Computed values

zinc-blende cadmium selenide (space group No. 216); PBE+D3(BJ); arithmetic mean of the Voigt and Reuss shear moduli 14.04 GPa; VRH-averaged elastic modulus E 38.58 GPa; C11 61.10 GPa; C12 45.62 GPa; C44 20.91 GPa [observed: CdSe (F-43m): Young's modulus = 53 GPa (film, on GaSb (211)B substrate, nanoindentation); CdSe (P63mc): shear modulus = 15.3 GPa]
Cd2Mg2SeTe3 (space group No. 47); LDA; calculated band gap 0.0 eV
PbSi3C2Ge2 (space group No. 35), -2% [001] uniaxial strain; PBE; average DOS within approximately ±0.2 eV of the Fermi level 0.316 states/eV per atom; strain energy 1.939 meV per atom; uniaxial stress (tension positive) -1.733 GPa
MnNaAs (space group No. 129), biaxial ε∥ = +2.4%, (110) plane; TASK; electron effective mass m* 1.66 m_e
VNbMoSi6 (space group No. 3); rev-vdW-DF2; V/N 14 A^3/atom
Pb3Na (space group No. 221); PBEsol; V/N 29 A^3/atom [observed: volume = 29.13 Å³/atom (diffraction)]
CuAu-ordered GaInP2; PBE (remark: without LO-TO splitting); ω_max(Γ) 326 cm-1 [observed: GaInP2 (alloy, F-43m): highest zone-centre phonon = 372 cm⁻¹ (infrared transmission)]
hcp cadmium, at a pressure of 3 GPa; PW91; average DOS within approximately ±0.2 eV of the Fermi level 0.219 states/eV per atom; average band velocity magnitude at EF 14.12 10⁵ m/s
Fe2Ti4O (space group No. 12), biaxial ε∥ = +1%, (001) plane; PET-OMAD-S (machine-learned potential); V/N 13 A^3/atom [observed: unstrained Fe2Ti4O (Fd-3m): volume = 12.82 Å³/atom (diffraction)]
WZrO2 (space group No. 174); PBE; formation energy -1.4 eV atom⁻¹
In3GaP4 (space group P-4m2), +1.6% biaxial strain in the (001) plane, other dimensions held; PBE; average nearest-neighbor distance 2.543 Å; shortest P nearest-neighbour distance 2.467 Å; maximum first-shell P–neighbour separation r_max 2.594 Å
Pt4Fe3Mn (space group No. 139); PBE (remark: not the ground state); magnetic moment per atom 1.7 μB per atom
BaSi6N8 (space group No. 44), ε_biax = +1% in the (100) plane, all other strains zero; PBE; electron effective mass m* 0.97 m_e
diamond-cubic germanium (space group No. 227); PBE0; calculated lowest direct bandgap 0.659 eV
B1 potassium iodide, at a pressure of 2 GPa; HSE06@PBE; calculated lowest direct bandgap 5.136 eV [observed: KI (B1 (NaCl-type), Fm-3m) at ambient pressure: band gap = 6.2 eV]
NiPtCo2 (space group No. 12), biaxial ε∥ = +2.4%, (001) plane; EAM (force field); V/N 12 A^3/atom
V2TaNbO8 (space group No. 47); MACE-MPA-0 (machine-learned potential); lowest Γ-point phonon frequency excluding acoustic modes (imaginary reported as negative) -138.5 cm-1
PbSiGe2 (space group No. 115), -1% [110] uniaxial strain; revPBE; average DOS within approximately ±0.4 eV of the Fermi level 0.114 states/eV per atom
Ga3NAs2 (space group P3m1); SCAN; average DOS within approximately ±0.2 eV of the Fermi level 0.092 states/eV per atom
ZrHfSiGeO8 (space group No. 119), -1.5% [110] uniaxial strain; PBE; calculated band gap 4.7 eV
NaInFe4O8 (space group F-43m); PBEsol (remark: not the ground state); mass density 5.101 g/cm^3; average nearest-neighbor distance 2.019 Å; cell length a 8.604 Å; mean distance between the sodium site and the 4 closest atoms 2.127 Å
MnCoCdO4 (space group No. 59); r2SCAN; magnetic moment per atom 0.9 μB per atom
Zr2CN (space group No. 123), +2.25% [100] uniaxial strain; PET-MAD-S 1.6 (machine-learned potential); lowest Γ-point phonon frequency excluding acoustic modes (imaginary reported as negative) 186.8 cm-1
ZrSnCa2O6 (space group No. 225), at a pressure of 10 GPa; rigid-ion Morse (force field); V/N 13 A^3/atom
CdMgSe2 (space group No. 156), P3m1 ordering, 38% unlike pairs; PBE; V/N 28 A^3/atom
Al2Ga2InSb5 (space group No. 160), biaxial ε∥ = +2%, (0001) plane; PBE; out-of-plane strain normal to (0001) -0.969 %
TiHfS2Se2 (space group No. 5), using the HfSnS2Se2 cell parameters; GW (G0W0 from PBE); calculated lowest direct bandgap 3.021 eV
WO3 (space group Pm-3m), +1.6% biaxial strain in the (111) plane, other dimensions held; PBEsol; strain energy 10.42 meV per atom; avg. in-plane stress (+ = tension) 8.135 GPa
LiPtSi (space group No. 216), biaxial ε∥ = +3%, (001) plane; LDA; lowest Γ-point phonon frequency excluding acoustic modes (imaginary reported as negative) 251.4 cm-1
PdFe (space group R-3m); WC (remark: not the ground state); magnetic moment per atom 0.0 μB per atom [observed: PdFe (disordered fcc, Fm-3m): saturation moment per atom = 1.5 μB (298 K, atomically disordered)]
Ni3VCa2O8 (space group No. 13); PBE+U; V/N 12 A^3/atom
BiCdK (space group No. 129), using the KMgBi cell parameters; PBEsol; lowest Γ-point phonon frequency excluding acoustic modes (imaginary reported as negative) 26.51 cm-1